silicon dioxide (SiO2) (space group P6_222, No. 180), -1% isotropic strain within the (0001) plane
functional: BKS (force field)
mean atomic volume: 13.7 Å3/atom
expt.: unstrained SiO2 (P6222): volume = 13.23 Å³/atom (diffraction)

alpha-SnSe (space group Pnma)
functional: r2SCAN+rVV10
mean atomic volume: 27.2 Å3/atom
expt.: SnSe (Fm-3m): volume = 27.27 Å³/atom (diffraction)

Ag3AuIn4N4I4 (space group C2, No. 5), -1.2% [010] uniaxial strain
functional: DFT-PBEsol
mean atomic volume: 23.8 Å3/atom

ordered Sn0.5Si0.5O2 (space group Pmma, No. 51)
functional: rigid-ion Morse (force field)
mean atomic volume: 22.4 Å3/atom

strontium titanium oxide (SrTiO3) (space group R3m, No. 160)
functional: DFT-PBEsol
mean atomic volume: 12.0 Å3/atom
expt.: SrTiO3 (Pm-3m): volume = 11.91 Å³/atom (diffraction)

Bi2InSbS6 (space group R3m, No. 160)
functional: rVV10
mean atomic volume: 25.4 Å3/atom

Nb4CN3 (space group P-3m1, No. 164), -2.4% isotropic strain within the (11-20) plane
functional: DFT-PBEsol
mean atomic volume: 10.2 Å3/atom

copper indium oxide (CuInO2) (space group Cmc2_1, No. 36), 2.5 GPa
functional: DFT-PBEsol
mean atomic volume: 12.8 Å3/atom
expt.: CuInO2 (R-3m) at ambient pressure: volume = 13.60 Å³/atom (diffraction)

TaNbSb2O10 (space group Pm), +1.5% biaxial strain in the (100) plane
functional: PET-OMAD-S (machine-learned potential)
mean atomic volume: 14.1 Å3/atom

In2GaSbAs2 (space group P3m1, No. 156)
functional: PET-MAD-S 1.6 (machine-learned potential)
mean atomic volume: 28.6 Å3/atom

double perovskite strontium copper tellurate, +0.8% isotropic strain within the (001) plane
functional: DFT-r2SCAN
mean atomic volume: 12.6 Å3/atom
expt.: unstrained Sr2CuTeO6 (I4/m): volume = 12.49 Å³/atom (diffraction)

zinc tetraphosphide (ZnP4) (space group P4_12_12, No. 92), +2.4% [100] uniaxial strain
functional: MACE-MPA-0 (machine-learned potential)
mean atomic volume: 18.5 Å3/atom

SnSi4 (space group Cm), +1% biaxial strain in the (010) plane
functional: GFN1-xTB (tight binding)
mean atomic volume: 23.9 Å3/atom

Hf2ZrMoN4 (space group P3m1, No. 156), +1% isotropic strain within the (0001) plane
functional: DFT-PBEsol
mean atomic volume: 11.5 Å3/atom

ZrHg3 (space group Pm-3m, No. 221)
functional: DFT-r2SCAN
mean atomic volume: 21.6 Å3/atom
expt.: volume = 20.79 Å³/atom (diffraction)

AsTaF8 (space group Cmmm, No. 65), 1.5 GPa
functional: PBE+D3(BJ)
mean atomic volume: 14.0 Å3/atom

TiMo2 (space group I4/mmm, No. 139)
functional: EAM (force field)
mean atomic volume: 16.1 Å3/atom

Sn5SbAs6 (space group Cm, No. 8), -0.5% isotropic strain within the (100) plane
functional: DFT-PBE
mean atomic volume: 26.0 Å3/atom

ordered Mg0.5Cd0.5S (space group P3m1, No. 156), 2 GPa
functional: WC
mean atomic volume: 23.0 Å3/atom

PbSnTi2O6 (space group P4/mmm, No. 123)
functional: DFT-PBEsol
mean atomic volume: 12.0 Å3/atom

WMo5 (space group P4/mmm, No. 123), -1.6% [001] uniaxial strain
functional: DFT-PBEsol
mean atomic volume: 15.3 Å3/atom

BaFeSnTe4 (space group I-4, No. 82)
functional: DFT-PBE
mean atomic volume: 38.3 Å3/atom

ordered MoS1.25Se0.75 (space group P3m1, No. 156), +2.4% isotropic strain within the (0001) plane
functional: PBE+D3(BJ)
mean atomic volume: 18.9 Å3/atom

MgZnSiGeO6 (space group R3, No. 146), +0.5% [0001] uniaxial strain
functional: PET-OMat-S (machine-learned potential)
mean atomic volume: 9.7 Å3/atom

B2 cobalt monoaluminide
functional: DFT-PBE
mean atomic volume: 11.6 Å3/atom

GaAl2Bi3 (space group P3m1, No. 156)
functional: PET-MAD-S 1.6 (machine-learned potential)
mean atomic volume: 32.3 Å3/atom

Mg2SnGeO6 (space group R3, No. 146)
functional: MACE-MPA-0 (machine-learned potential)
mean atomic volume: 10.7 Å3/atom

Ti6BSi2 (space group P-62m, No. 189), +3% isotropic strain within the (0001) plane
functional: PET-OMAD-S (machine-learned potential)
mean atomic volume: 14.7 Å3/atom
expt.: unstrained Ti6BSi2 (P-62m): volume = 14.86 Å³/atom (diffraction)

ReIrCu2P6 (space group R-3, No. 148), 4 GPa
functional: PET-OMAD-S (machine-learned potential)
mean atomic volume: 15.2 Å3/atom

HfZrC2 (space group Fd-3m)
functional: PET-OMat-S (machine-learned potential)
mean atomic volume: 12.8 Å3/atom

ZrNb2TaSi8 (space group C222, No. 21)
functional: DFT-PBE
mean atomic volume: 15.2 Å3/atom

CaZn6O7 (space group Imm2)
functional: rigid-ion Morse (force field)
mean atomic volume: 12.4 Å3/atom